Simulation summary

According to MACE-MPA-0+D3(BJ) (machine-learned potential), Li2TaNbO6 (Pmm2) has a bulk elastic modulus of 118 GPa.

At the PBE+D3(BJ) level, rhombohedral ordered AlP₀.₅As₀.₅ (No. 160) (remark: without LO-TO splitting) shows a highest-frequency Γ mode without LO–TO splitting of 425 cm^-1.

According to PBE, rhombohedral MgHgPb₃Te₅ (No. 160) has a length of lattice vector a of 4.509 Å, a c-axis lattice parameter of 55.20 Å, a ρ_calc of 7.609 g/cm3, an average nearest-neighbor distance ⟨d_NN⟩ of 3.143 Å, a distance from lead to the closest atom in its first coordination shell of 3.236 Å and a distance from Pb to its farthest first-shell neighbor of 3.302 Å.

At the PBE level, rhombohedral SnAl₂BaO₆ (No. 155) (at 1.5 GPa) shows an electron band mass of 0.19 mₑ.

At the r2SCAN+D3(BJ) level, MgCdTe2 (P-4m2) shows a relative total energy (R3m phase taken as zero) of 0.34 meV per atom.

At the PBEsol level, rhombohedral CaMo₆S₈ (No. 148) (-0.8% uniaxial strain along [0001]) shows an atomic volume of 17.8 Å³ per atom.

At the PBEsol level, tetragonal VTaCN (No. 123) shows a ρ_calc of 10.87 g/cm3, an average nearest-neighbor distance ⟨d_NN⟩ of 2.116 Å, a length of lattice vector a of 3.051 Å, a c-axis lattice parameter of 4.232 Å and a ⟨d⟩ from the V site to its 6 NNs of 2.144 Å.

According to PBE, anti-NiAs-type niobium nitride has a formation energy per atom of -1.14 eV/atom. When NbN (ε, hexagonal, P63/mmc) is measured, the formation enthalpy is -234 kJ/mol.

According to r2SCAN, KBiTi2O6 (P4/mmm) has a formation energy per atom of -2.62 eV/atom.

According to PBEsol, alpha-PbO2-type GeO2 (Pbcn) has a length of lattice vector a of 4.328 Å, a lattice parameter b of 5.348 Å, a c-axis lattice parameter of 4.792 Å, a ρ_calc of 6.266 g/cm3 and an average nearest-neighbor distance ⟨d_NN⟩ of 1.876 Å. When GeO2 (amorphous) is measured, the density is 3600 kg/m³.

At the LDA level, rhombohedral Ge₂BiSbS₅ (No. 160) (-0.8% uniaxial strain along [0001]) shows a calculated band gap of 0.00 eV.

According to r2SCAN+rVV10, trigonal Al₂Ta₇TiC₆ (No. 156) (-1% biaxial strain in the (0001) plane) has an electronic density of states near the Fermi level (within about 0.4 eV) of 0.243 states/eV per atom.

According to r2SCAN+rVV10, ThAu2 (P6/mmm) has an electronic density of states near the Fermi level (within about 0.2 eV) of 0.543 states/eV per atom and a mean carrier speed at the Fermi energy of 5.415 10⁵ m/s.

According to PBEsol, hexagonal Zr₅Ge₃ (No. 193) (+1% uniaxial strain along [0001]) has an electronic density of states near the Fermi level (within about 0.4 eV) of 0.526 states/eV per atom and a σ (uniaxial, tension positive) of 2.283 GPa.

According to PBEsol, Bh CoPt (P-6m2) (at 6 GPa) has a ΔV/V_0 of -2.210 %.

At the LDA level, monoclinic ordered Hf₀.₈₇₅Zr₀.₁₂₅C (No. 12) (at 5 GPa) shows an electronic density of states near the Fermi level (within about 0.4 eV) of 0.140 states/eV per atom.

According to PBE, B1 sodium fluoride (-2% biaxial strain in the (111) plane) has a minimum optical phonon frequency ω_min at the Γ point (imaginary modes negative) of 242.2 cm^-1, an average ε_∞ of 1.858, a long-wavelength refractive index n_∞ averaged over polarisation directions of 1.363 and a double refraction (n_e − n_o) of 0.000. In the lab, unstrained NaF (Fm-3m) shows an electronic permittivity of 1.7 (square of refractive index) and a refractive index of 1.326 (single crystal, visible).

According to HSE06, a two-dimensional crystal of GeBiSbTe₄ has a calculated band gap of 0.60 eV.

According to r2SCAN+rVV10, Pb2SSe (Amm2) (remark: doubtful) has an electron band mass of 0.18 mₑ.

At the HSE06 level, delafossite CuLaO₂ (No. 166) shows a calculated E_g (direct) of 4.066 eV.

According to PBE, a two-dimensional crystal of GeSnS₂Se₂ (on the lattice of ZrSnS2Se2) has a VBM depth below vacuum of 6.18 eV.

According to r2SCAN, In5Ga3P3Sb5 (Pm) (-1.2% biaxial strain in the (100) plane) has a length of lattice vector a of 7.600 Å, a lattice parameter b of 4.293 Å, a c-axis lattice parameter of 14.27 Å, a ρ_calc of 5.368 g/cm3, an average nearest-neighbor distance ⟨d_NN⟩ of 2.562 Å and a distance from indium to the closest atom in its first coordination shell of 2.557 Å.

According to PET-MAD-S 1.6 (machine-learned potential), rhombohedral ordered InP₀.₂As₀.₈ (No. 160) has an atomic volume of 27.9 Å³ per atom.

At the PBE level, B2 CoTi (No. 221) shows a ρ_calc of 6.697 g/cm3, an average nearest-neighbor distance ⟨d_NN⟩ of 2.581 Å, a length of lattice vector a of 2.981 Å and a ⟨d⟩ from the Ti site to its 8 NNs of 2.581 Å. Experiment gives it a = 3 Å (cP2).

At the PBEsol level, delafossite copper aluminum oxide (No. 166) (remark: without LO-TO splitting) shows a highest-frequency Γ mode without LO–TO splitting of 753 cm^-1. As measured, it has a highest zone-centre phonon of 767 cm⁻¹ (delafossite, powder, Raman spectroscopy).

At the GFN1-xTB (tight binding) level, B2NP (Cmm2) (at 4.5 GPa) shows an atomic volume of 11.2 Å³ per atom.

At the PBE level, hexagonal SnSbF (No. 187) (remark: doubtful) shows a mean carrier speed at the Fermi energy of 7.252 10⁵ m/s.

According to GFN1-xTB (tight binding), CuAu-ordered Ga₀.₅In₀.₅P (at 1.5 GPa) has an atomic volume of 23.6 Å³ per atom.

According to GW (G0W0 from PBE), hexagonal MoSSe (No. 187) has a calculated band gap of 1.04 eV. In the lab, MoSSe (P3m1) shows an optical gap of 1.68 eV (film, 1 layer, photoluminescence).

According to PBEsol, LuNbO4 (P21) (remark: doubtful) has a c-axis lattice parameter of 5.306 Å and a ⟨d⟩ from the Lu site to its 7 NNs of 2.246 Å.

At the PBE level, monoclinic Zn₂HgCdTe₄ (No. 8) (+3% uniaxial strain along [010]) shows an atomic volume of 33.3 Å³ per atom.

According to rev-vdW-DF2, H2SeO4 (P212121) (+0.5% uniaxial strain along [010]) (remark: doubtful) has a hole effective mass (harmonic mean over directions) of 4.873 mₑ.